LaB₂C₂ [P4/mbm, no. 127], uniaxially strained by +1.5% along [110], zero transverse strain by vdW-DF-cx → density of states within about 0.2 eV of the Fermi level 0.200 states/eV per atom
BiZr [P6₃/mmc, no. 194] by r²SCAN → volume 26.8 Å³ per atom [experiment: BiZr (Cmcm): volume 24.80 Å³/atom (293 K, diffraction)]
Al₂Li₃ [R-3m, no. 166], under biaxial strain of +3% in the (0001) plane by GGA-PBE → density of states within about 0.2 eV of the Fermi level 0.208 states/eV per atom, energy relative to the unstrained cell 11.48 meV/atom, mean in-plane stress, positive in tension 3.495 GPa
Ti₂SrPbO₆ [P4mm, no. 99], constrained to the BaSrTi₂O₆ lattice by HSE → computed smallest direct gap 3.898 eV
ordered Ge₀.₅Si₀.₅O₂ [C2, no. 5], under biaxial strain of -0.8% in the (001) plane by rigid-ion Morse (force field) → mean in-plane stress, positive in tension -0.911 GPa
PdB₃P₃ [Amm2, no. 38] by DFT-LDA → volume 15.7 Å³ per atom
O3-NaCoO2 [R-3m], +3% uniaxial strain along [1-100] by HSE → computed smallest direct gap 4.206 eV
As₄S₄TeSe [Imm2, no. 44], uniaxially strained by +3% along [100], zero transverse strain by r2SCAN+rVV10 → computed band gap 1.65 eV
ZnMg₂O₃ [P-3m1, no. 164], -0.8% [0001] uniaxial strain by GGA-PBEsol → mean electron effective mass 0.31 electron masses
Sn₂CuAgNi₄ [P4/mmm, no. 123], under biaxial strain of -2% in the (100) plane by GGA-PBE → lattice constant c 6.228 Å, density 9.641 g/cm³, mean distance to the nearest neighbour 2.565 Å, shortest distance from Ni to its first shell of neighbours 2.538 Å, longest distance from Ni to its first shell of neighbours 3.288 Å, strain normal to the (100) plane 1.868 %
tantalum arsenide (TaAs) [P-6m2, no. 187], under biaxial strain of +1.5% in the (0001) plane by PET-MAD-S 1.6 (machine-learned potential) → lowest optical phonon at the zone centre (negative if imaginary) 232.7 cm⁻¹
SnTiS2Se2 [P3m1], -0.5% biaxial strain in the (0001) plane by B3LYP (remark: doubtful: the step to a band edge, which was taken from another method's bands, may not hold here) → computed smallest direct gap 1.393 eV
Ba₂SrF₆ [P-3m1, no. 164], +3.38% [0001]/[11-20] shear strain by optB88-vdW (remark: doubtful) → hole mass (harmonic mean over directions) 4.870 m_e
K5AgTe3 [P-62m] by GGA-PBE → computed smallest direct gap 1.177 eV
B2 cobalt aluminide by GGA-PBE → volume 11.6 Å³ per atom
WMoSe4 [P-6m2], +1.2% biaxial strain in the (0001) plane by PET-MAD-S 1.6+D3(BJ) (machine-learned potential) → volume 21.2 Å³ per atom
Hf₄CN₃ [R-3m, no. 166] by SevenNet-0 (machine-learned potential) → formation energy -1.62 eV per atom
Al₂InP₃ [Cmc2₁, no. 36], (001) biaxial strain, ε_∥ = -2.25%, ε_⊥ = 0 by GFN1-xTB (tight binding) → energy relative to the unstrained cell 12.76 meV/atom, mean in-plane stress, positive in tension -4.179 GPa
Zn₃S₂Te [I-4m2, no. 119] by WC → bulk modulus 65 GPa
ZnSnO₂ [P4mm, no. 99] by PBE+D3(BJ) (remark: doubtful) → hole mass (harmonic mean over directions) 1.079 m_e
ordered Cd₀.₂₅Zn₀.₇₅O [I-42m, no. 121], constrained to the MgZn₃O₄ lattice by TPSS → mean electron effective mass 0.07 electron masses
tungsten ditelluride (WTe₂) [R3m, no. 160] by rVV10 → bulk modulus 41 GPa
BiAsPI [P3m1, no. 156] by PBE+D3 → volume 27.6 Å³ per atom
Zn₃Mg₄O₇ [Cm, no. 8], -1.5% [001] uniaxial strain by GGA-PBEsol → longest distance from Mg to its first shell of neighbours 2.115 Å, mean transverse strain 0.350 %
In₂AgLiTe₄ [I-4, no. 82] by WC → computed band gap 0.79 eV
ordered Sn₀.₄Ge₀.₆Se [C2/m, no. 12], under biaxial strain of -2% in the (001) plane by rev-vdW-DF2 → volume 24.6 Å³ per atom
lacunar spinel GaMo₄Se₈, under biaxial strain of -0.8% in the (001) plane by GGA-PBEsol (remark: doubtful: the smearing may have much effect on the result) → spin polarisation near the Fermi level -19.65 %, largest spin moment on one atom 0.162 μB
FeGeSi [Cmmm], -2% biaxial strain in the (001) plane by GGA-PBEsol → volume 12.6 Å³ per atom
InSbSe3 [R3m], on the lattice of BiSbSe3 by r²SCAN → computed smallest direct gap 0.732 eV [experiment: unstrained InSbSe3 (Pnma): band gap 0.92 eV (optical measurement)]
Fe₃OsB₄ [Pm, no. 6], under biaxial strain of +1% in the (001) plane by GGA-PBE → longest distance from Os to its first shell of neighbours 2.269 Å, strain normal to the (001) plane -1.120 %
ordered Al₂S₁.₅Se₁.₅ [P2/m, no. 10], +1.5% [100] uniaxial strain by PBE+D3(BJ) → computed band gap 0.46 eV
YGaAl2N4 [C2/m], -0.5% uniaxial strain along [100] by r²SCAN → longest distance from Al to its first shell of neighbours 2.267 Å, mean transverse strain 0.111 %